Simulation summary

crystal & symmetry & case & method & remark & result & measured \\
\hline
strontium calcium chloride (SrCaCl₄) & P4/mmm, tetragonal & SL with (m, n) = (1, 1) & r²SCAN & doubtful & mean electron mass 0.72 electron masses & - \\
C1 Mo2 N3 Ta2 & Pm, monoclinic & - & MACE-MPA-0 (machine-learned potential) & - & energy of formation -0.63 eV per atom & - \\
intermetallic YScPdCu & F4̄3m, cubic & - & HISS & - & lowest optical phonon at the zone centre (negative if imaginary) 67.32 cm⁻¹ & - \\
intermetallic Ba₂AgGa & R3m, rhombohedral & - & r²SCAN & - & lowest optical phonon at the zone centre (negative if imaginary) 52.52 cm⁻¹ & - \\
Al1 Cu2 In1 S1 Se3 & P1, triclinic & - & r²SCAN & - & energy of formation -0.69 eV per atom & - \\
hafnium zirconium oxide (Hf₃ZrO₈) & I4̄2m, tetragonal & - & MS0 & - & energy of mixing from HfO2 and ZrO2 in the P42/nmc structure 0.832 meV/atom & - \\
intermetallic Pd₂Ag₃ & C2/m, monoclinic & - & HSE & without LO-TO splitting & top optical phonon 168 cm⁻¹ & - \\
Al3 P1 Sb2 & P3m1, trigonal & - & DFT-LDA & - & calculated smallest direct gap 0.370 eV & - \\
Se3 Te1 V2 & P6̄m2, hexagonal & fixed Mo₂Se₃Te cell & rVV10 & without LO-TO splitting & top optical phonon 317 cm⁻¹ & - \\
lithium lutetium silver phosphide (LiLuAg₂P₂) & P3̄m1, trigonal & - & HSE & - & density 7.390 g/cm³; mean distance to the nearest neighbour 2.621 Å; lattice constant a 4.204 Å; lattice constant c 6.748 Å; mean distance from the Lu site to its 6 nearest neighbours 2.872 Å & - \\
scheelite-type YVO₄ & - & - & HSE & - & volume 11.7 Å³ per atom & YVO4 (I41/amd): volume = 13.28 Å³/atom (diffraction) \\
B1 C4 Cu1 N4 & P4̄3m, cubic & (001) plane strained biaxially by -0.8% & GGA-PBEsol & - & lowest optical phonon at the zone centre (negative if imaginary) 87.50 cm⁻¹; mean electronic relative permittivity 3.271; long-wavelength refractive index (mean over directions) 1.808; birefringence (extraordinary less ordinary index) 0.017 & - \\
intermetallic Hf₂Ru & P4/mmm, tetragonal & - & optB86b-vdW & - & volume 18.3 Å³ per atom & - \\
C5 Si4 Ta1 & P3m1, trigonal & - & GGA-PBEsol & - & density of states within about 0.2 eV of the Fermi level 0.285 states/eV per atom & - \\
TiO₂(B) & C2/m, monoclinic & - & Buckingham (force field) & - & volume 11.9 Å³ per atom & TiO2 (P42/mnm): volume = 10.39 Å³/atom (300 K, diffraction) \\
zinc oxide (ZnO) & - & (101̄0) plane strained biaxially by -1.2% & DFT-LDA & - & lowest optical phonon at the zone centre (negative if imaginary) 84.52 cm⁻¹ & - \\
As1 Bi1 La2 & R3̄m, rhombohedral & - & GGA-PBEsol & - & density of states within about 0.2 eV of the Fermi level 0.187 states/eV per atom; mean Fermi velocity 4.522 10⁵ m/s; shear modulus (Hill average) 33.40 GPa; Young's modulus (Hill average) 84.78 GPa; elastic constant C11 102.0 GPa; elastic constant C12 32.96 GPa & - \\
IrAgCu2 & P2/m & - & MS0 & doubtful: it includes the strain energy of another functional's geometry & energy of formation 0.26 eV per atom & - \\
Ba1 O6 Sc1 Sr1 Ta1 & Cm, monoclinic & - & r²SCAN & doubtful & hole mass (harmonic mean over directions) 1.788 m_e & - \\
C3 N1 Zr4 & P4/mmm, tetragonal & - & PET-MAD-S 1.6 (machine-learned potential) & - & shear modulus (Hill average) 157.6 GPa; Young's modulus (Hill average) 379.3 GPa; elastic constant C11 412.0 GPa; elastic constant C12 143.6 GPa; elastic constant C13 84.97 GPa; elastic constant C33 467.6 GPa & - \\
intermetallic YRuCu & Imma, orthorhombic & - & r²SCAN & without LO-TO splitting & top optical phonon 253 cm⁻¹ & - \\
vanadium tantalum phosphide (VTaP₂) & P3̄m1, trigonal & fixed VWP₂ cell & HSEsol & doubtful & mean Fermi velocity 3.594 10⁵ m/s & - \\
monoclinic WO3 & P21/c & +3% uniaxial strain along [010] & GGA-PBEsol & doubtful: the cells may differ in a second way, such as a distortion that only some of them made, so their differences needn't come from the stated change; without LO-TO splitting & top optical phonon 1065 cm⁻¹ & - \\
Cu1 Ge2 P3 & Imm2, orthorhombic & fixed CuSi₂P₃ cell & HSE & doubtful & calculated smallest direct gap 0.558 eV & unstrained Cu1 Ge2 P3 (E1, F-43m): optical gap = 0.9 eV (powder, 300 K, diffuse reflection) \\